First-principles data

When LiAuF4 [No. 15] is calculated with DFT-r2SCAN, the formation energy is -1.89 eV/atom.
Measurements on ThTi2O6 (C2/m) find a formation enthalpy of -3097 kJ/mol, or -3.566 eV/atom (298 K, oxide melt drop solution calorimetry). When ThTi2O6 [C2/c] is calculated with DFT-r2SCAN, the formation energy is -3.61 eV/atom.
When CsCoO2 [No. 43] is calculated with r2SCAN+U, the formation energy is -1.38 eV/atom.
Experiment gives Li2BeCl4 (phase not stated) a formation enthalpy of -1320 kJ/mol (298 K). We ran DFT-PBE on Li2BeCl4 [No. 82] and found that its formation energy is -1.69 eV/atom.
When NaMnH3 [No. 12] is calculated with DFT-r2SCAN, the formation energy is -0.15 eV/atom.
When BaGaSnH [P3m1] is calculated with DFT-HSE06, the formation energy is -0.58 eV/atom.
When Li7V2F11 [No. 12] is calculated with r2SCAN+U, the formation energy is -3.08 eV/atom.
Experimentally, Na2Fe2O4 (phase not stated) has a formation enthalpy of -1330.5 kJ/mol (298 K). When NaFeO2 [No. 122] is calculated with DFT-r2SCAN, the formation energy is -1.78 eV/atom.